Calculations on CuCdAlS3 (Cm) (+2% biaxial strain in the (001) plane) with MACE-MPA-0 (machine-learned potential) yield a lowest zone-centre optic mode frequency (negative when imaginary) of 60.51 cm^-1.
With WC, we obtain for trigonal tin silicide (Sn2Si) (P3m1) a mean atomic volume of 29.4 A^3/atom.
With r²SCAN, we obtain for orthorhombic intermetallic Mg2Pd2Al (Immm) (remark: without LO-TO splitting) an ω_max(Γ) of 371 cm^-1.
With PBEsol+DMFT, we obtain for VCo3Al2 (P4/mmm) a highest long-lived on-site d-electron moment in the paramagnetic (PM) phase of 0.445 μB, a maximum short-time (τ = 0) d-shell moment of 1.891 μB and a quasiparticle mass enhancement factor m*/m_b of 1.668.
With HSE06, we obtain for monoclinic Ag2CdGeTe2Se2 (C2) a calculated energy gap of 0.73 eV.
Calculations on cubic intermetallic CaLi2 (Fd-3m) with PBEsol yield a N(E) within ~0.2 eV of E_F of 0.811 states/eV per atom, a Drude ħω_p (rms average over x, y and z) of 5.214 eV and a mean ρ_0 × λ over crystal directions of 11.05 10⁻¹⁶ Ω m².
With PET-OMat-S (machine-learned potential), we obtain for Ti6Ga2P (P-62m) a formation energy from the elements of -0.66 eV/atom.
Calculations on B3 BeS (-1% biaxial strain parallel to (110)) with r²SCAN (remark: without LO-TO splitting) yield an ω_max(Γ) of 574 cm^-1.
Calculations on AgCuIn2Te4 (I-42m) (+1% biaxial strain in the (001) plane) with PBEsol (remark: without LO-TO splitting) yield an ω_max(Γ) of 172 cm^-1.
With r²SCAN+D3(BJ)-ATM, we obtain for cubic intermetallic TiRh2Zn (Fm-3m) a mean atomic volume of 13.7 A^3/atom.
With PBEsol, we obtain for hexagonal lithium beryllium phosphide (LiBeP) (P-6m2) a mean atomic volume of 12.1 A^3/atom. In experiments on LiBeP (P4/nmm), the volume is 13.15 Å³/atom (diffraction).
Calculations on monoclinic scandium aluminum telluride (ScAlTe3) (P21/m) with PBEsol yield an electron effective mass m* of 0.74 m₀.
With MACE-MPA-0 (machine-learned potential), we obtain for rhombohedral cadmium magnesium telluride (Cd2Mg5Te7) (R3m) a lowest zone-centre optic mode frequency (negative when imaginary) of 16.68 cm^-1.
Calculations on trigonal lanthanum aluminum tungsten oxide (LaAlWO6) (P312) with HSE06+BSE (remark: doubtful) yield an E_b^exc of the direct-exciton ground state of 0.813 eV, an energy of the first bright exciton of 3.919 eV and a refractive index n at 589 nm with electron-hole interaction of 2.177.
With SCAN, we obtain for hexagonal intermetallic ZrCuSn (P-6m2) a N(E) within ~0.4 eV of E_F of 0.409 states/eV per atom.
Calculations on rhombohedral indium aluminum phosphide (In3Al4P7) (R3m) ([1-100] axis strained uniaxially by +2.4%) with PBEsol+D3(BJ) yield a mean atomic volume of 22.4 A^3/atom.
Calculations on tetragonal intermetallic FeCo3Sn8 (P422) with PBEsol+DMFT yield a calculated energy gap of 0.00 eV.
Calculations on orthorhombic Al3PAsSb (C222) with PET-OMat-S (machine-learned potential) yield a mean atomic volume of 24.6 A^3/atom.
With HSE06, we obtain for MnCoNiTl (F-43m) (on the lattice of MnCoNiSn) a N(E) within ~0.2 eV of E_F of 0.359 states/eV per atom, an electron spin polarization in an energy window around E_F of -24.71 % and a maximum local spin moment of 4.139 μB.
With PBEsol, we obtain for LaGa3O6 (Pc) a density of 6.788 g cm⁻³, a mean nearest-neighbor separation of 1.984 angstrom, an a-axis lattice constant of 5.227 angstrom, a b-axis lattice constant of 5.361 angstrom, a lattice parameter c of 9.324 angstrom and a β angle of the conventional unit cell of 123.7 degrees.
Calculations on Rh2In2Sn (P-3m1) (+3% biaxial strain in the (0001) plane) with SevenNet-l3i5 (machine-learned potential) (remark: without LO-TO splitting) yield an ω_max(Γ) of 186 cm^-1.
With PET-OMat-S (machine-learned potential), we obtain for rhombohedral intermetallic BaIrGa2 (R-3m) (remark: without LO-TO splitting) an ω_max(Γ) of 192 cm^-1.
With r²SCAN, we obtain for rhombohedral titanium nitride (Ti2N) (R-3m) a density of 4.874 g cm⁻³, a mean nearest-neighbor separation of 2.071 angstrom, an a-axis lattice constant of 3.009 angstrom, a lattice parameter c of 14.30 angstrom and a mean Ti-site bond distance (CN = 3) of 2.071 angstrom. When Ti2N (P42/mnm) is measured, the density is 4.91 g/cm³ (X-ray density).
With PBEsol, we obtain for orthorhombic Ge2Sn5Si (Cmm2) (-3% biaxial strain parallel to (001)) a mean atomic volume of 30.5 A^3/atom.
With MACE-MPA-0 (machine-learned potential), we obtain for monoclinic Pb2HgO2Cl2 (C2/m) a mean atomic volume of 22.9 A^3/atom.
Calculations on TiSi3C4 (Amm2) (+2.25% uniaxial strain along [010], other dimensions held) with GLLB-SC yield a calculated minimum direct band gap of 2.599 eV.
Calculations on orthorhombic intermetallic Mg2RuCd (Imm2) with SCAN yield a N(E) within ~0.2 eV of E_F of 0.507 states/eV per atom and an average electron speed at the Fermi level of 4.326 10⁵ m/s.
With vdW-DF2, we obtain for rhombohedral lead tin sulfide (PbSn4S5) (R-3m) a mean atomic volume of 28.1 A^3/atom.
With HSE06, we obtain for orthorhombic calcium lead antimonide (Ca2PbSb2) (Immm) a mean atomic volume of 30.4 A^3/atom.
Calculations on cubic intermetallic ZrZnCoAl (F-43m) with HSE06 yield a calculated minimum direct band gap of 1.181 eV, an orientationally averaged effective hole mass (harmonic average) of 0.774 m₀, a Hill shear modulus of 53.56 GPa, a VRH-averaged elastic modulus E of 143.5 GPa, a C11 of 189.3 GPa and a C12 of 128.6 GPa.
With PBEsol, we obtain for Pd2AuIn2 (P3m1) a compression modulus of 124 GPa.
With PBEsol, we obtain for Sn3PbO6 (R3) an orientationally averaged effective hole mass (harmonic average) of 0.943 m₀, a Hill shear modulus of 13.55 GPa, a VRH-averaged elastic modulus E of 34.81 GPa, a highest zone-center phonon frequency of the computed cell of 583.8 cm^-1 and a ν_VRH of 0.284.